## Al20Si4P15 (space group Pmma)
r2SCAN meta-GGA results
elastic shear modulus: 40 GPa
Young's modulus (Y): 103 GPa

## Co5Pt4 (space group Fm-3m)
r2SCAN meta-GGA results
elastic shear modulus: 83 GPa
Young's modulus (Y): 221 GPa

## La2AlBr3 (space group P-3m1)
r2SCAN meta-GGA results
elastic shear modulus: 9 GPa
Young's modulus (Y): 23 GPa

## disilicon dinitride oxide (Si2ON2) (space group Pbcn)
r2SCAN meta-GGA results
elastic shear modulus: 102 GPa
Young's modulus (Y): 243 GPa
experimental value: Si2ON2 (Cmc21): shear modulus = 90.6 GPa (polycrystal, 100% dense, ultrasonic pulse-echo overlap and resonance), Young's modulus = 216.5 GPa (polycrystal, 100% dense, ultrasonic pulse-echo overlap and resonance)

## SnGe4Si3 (space group I-42m)
r2SCAN meta-GGA results
elastic shear modulus: 55 GPa
Young's modulus (Y): 133 GPa

## ZrTaSiBO8 (space group I-4m2)
r2SCAN meta-GGA results
elastic shear modulus: 127 GPa
Young's modulus (Y): 327 GPa

## Sc5As2Te4 (space group P2/m)
r2SCAN meta-GGA results
elastic shear modulus: 41 GPa
Young's modulus (Y): 101 GPa

## LiCr2Te4 (space group C2/m)
r2SCAN meta-GGA results
elastic shear modulus: 16 GPa
Young's modulus (Y): 41 GPa

## molybdenum(VI) oxide (MoO3) (space group C2/m)
r2SCAN+rVV10 results
elastic shear modulus: 33 GPa
Young's modulus (Y): 78 GPa

## Mg7SiN6 (space group Ibam)
r2SCAN meta-GGA results
elastic shear modulus: 90 GPa
Young's modulus (Y): 220 GPa

## LiBeP (space group R3m)
r2SCAN meta-GGA results
elastic shear modulus: 65 GPa
Young's modulus (Y): 153 GPa

## La7Mo7O30 (space group R3)
r2SCAN+U results
elastic shear modulus: 50 GPa
Young's modulus (Y): 129 GPa

## AuSbS2 (space group P21/c)
r2SCAN meta-GGA results
elastic shear modulus: 10 GPa
Young's modulus (Y): 26 GPa

## SnSbSe3 (space group P21/m)
r2SCAN+rVV10 results
elastic shear modulus: 12 GPa
Young's modulus (Y): 32 GPa

## zirconium tritelluride (ZrTe3) (space group Cmcm)
r2SCAN+D4 results
elastic shear modulus: 11 GPa
Young's modulus (Y): 30 GPa

## Ba3La4O9 (space group R3)
r2SCAN meta-GGA results
elastic shear modulus: 31 GPa
Young's modulus (Y): 84 GPa